Q: What does DFT-PBEsol give for Ba₄Cl₃F₅ (Pm)?
A: The mean electron effective mass is 0.76 m_e.

Task: estimate the DFT-r2SCAN result for a cadmium dopant on an indium site (Cd_In) (next to 10 In and 2 Sn) in In₃Sn intermetallic (Cmmm) (1-in-24 replacement) (remark: doubtful).
Answer: density of states within about 0.4 eV of the Fermi level 0.422 states/eV per atom

Task: estimate the vdW-DF-cx result for nickel.
Answer: volume 10 Å³/atom
Measurements on it find a volume of 10.94 Å³/atom (293 K, diffraction).

Q: What does DFT-PBEsol give for a niobium dopant on a hafnium site (Nb_Hf) in a sheet of HfSeTe (x_Nb = 14.3%) (remark: doubtful)?
A: The density of states within about 0.4 eV of the Fermi level is 0.362 states/eV per atom.

Task: estimate the HSE06@PBE result for an ordered Rb₀.₅Li₀.₅F(001) slab (C2/c) (11.6-Å-thick slab).
Answer: electron affinity 0.7 eV

Task: estimate the rigid-ion Morse (force field) result for a Ruddlesden-Popper strontium orthotitanate(001) slab (18.8-Å-thick slab).
Answer: surface energy 0.7 J/m2

Q: What does MS2 give for the (010) surface of indium gallium aluminum phosphide InGaAlP₃ (Cm) (4.0-Å-thick slab)?
A: The ionization energy is 5.9 eV.

Q: What does DFT-PBE give for a boron nitride(110) slab (F4̄3m) (6.4-Å-thick slab)?
A: The surface energy is 2.8 J/m2.

Task: estimate the DFT-PBEsol result for a NiAs-type SnCu(101̄0) slab (10.7-Å-thick slab) (remark: doubtful).
Answer: density of states within about 0.2 eV of the Fermi level 0.419 states/eV per atom

Task: estimate the DFT-PBEsol result for an isolated sheet of HgGeBr₃Cl₃.
Answer: formation energy -0.7 eV/atom

Q: What does DFT (LDA) give for an anti-CdCl2-type cesium oxide(112̄0) slab (8.2-Å-thick slab)?
A: The ionization energy is 2.4 eV.

Task: estimate the SCAN result for ordered AlSb₀.₂₅As₀.₇₅ (P4̄3m).
Answer: formation energy -0.5 eV/atom

Q: What does DFT-PBE give for the barium bismuth arsenide Ba₄BiAs (Cmcm)?
A: The density of states within about 0.4 eV of the Fermi level is 0.611 states/eV per atom.

Q: What does DFT-r2SCAN give for Na₃Y₃Se₅S (Cm)?
A: The density is 4.204 g/cm³, the mean distance to the nearest neighbour is 2.862 Å, the lattice constant a is 7.110 Å, the lattice constant b is 12.31 Å, the lattice constant c is 7.278 Å and the β of the conventional cell is 109.0 °.

Q: What does r2SCAN+D3(BJ) give for an isolated sheet of ordered GaSe₀.₅S₀.₅ (P3m1) (2L) (remark: doubtful)?
A: The ionization energy is 5.7 eV.

Q: What does DFT-r2SCAN give for CaNiZnP2 (I-4m2)?
A: The calculated band gap is 0.0 eV.